| crystal | symmetry | case | functional | atomic volume [Å3/atom] | observed |
|---|---|---|---|---|---|
| Na2PoI6 | P-31m | - | r2SCAN+rVV10 | 39 | - |
| trigonal GST | - | - | GGA-PBE | 31 | - |
| H3B7O9 | R3 | - | GGA-PBE | 27 | - |
| monoclinic W₂O₃I₄ | C2/m, monoclinic | - | HSE06+D3 | 26 | - |
| BaAg2Sb4 | Fddd | - | r²SCAN | 32 | - |
| monoclinic Na₃ZnO(PO₄) | P2₁/c, monoclinic | - | r²SCAN | 13 | - |
| YMgAg2 | Fm-3m | no spin | r²SCAN | 21 | - |
| fcc Pr | Fm-3m | - | r²SCAN | 37 | volume 34.37 Å³/atom (diffraction) |
| monoclinic NpB₂O₆ | C2, monoclinic | - | r2SCAN+rVV10 | 12 | - |
| LiLaSnP2 | Cmc21 | - | r²SCAN | 24 | - |
| BaCr5Se8 | C2/m | - | GGA-PBE | 21 | - |
| monoclinic Sr₂IrNbO₆ | C2/m, monoclinic | - | r²SCAN | 13 | - |
| cubic ZrAuIn | F4̄3m, cubic | - | GGA-PBE | 23 | - |
| rhombohedral calcium hexafluorotitanate | R3̄, rhombohedral | - | r2SCAN+U | 17 | CaTiF6 (R-3m): volume 16.99 Å³/atom (diffraction) |
| rhombohedral RbLuF₄ | R3̄m, rhombohedral | - | GGA-PBEsol | 16 | - |
| K4RhO4 | I4/m | - | r²SCAN | 18 | - |
| orthorhombic KMnHO | Pca2₁, orthorhombic | - | r2SCAN+rVV10 | 16 | - |
| hexagonal barium monoferrite | P6̄2c, hexagonal | - | r2SCAN+U | 16 | BaFe2O4 (Cmc21): volume 15.40 Å³/atom (diffraction) |
| trigonal MgSnF₄ | P3m1, trigonal | - | GGA-PBE | 23 | - |
| tetragonal Mn₂PtO₆ | P4₂/mnm, tetragonal | - | r²SCAN | 10 | - |
| monoclinic antimony pentoxide | Cc, monoclinic | - | GGA-PBEsol | 17 | Sb2O5 (C2/c): volume 11.37 Å³/atom (diffraction) |
| monoclinic Ba₂CoFeO₆ | Cc, monoclinic | - | r2SCAN+U | 13 | - |
| monoclinic tetraphosphorus pentasulfide | P2₁/m, monoclinic | - | r2SCAN+D4 | 23 | volume 23.20 Å³/atom (diffraction) |
| CaCrO3 | Pnma | - | r²SCAN | 10 | - |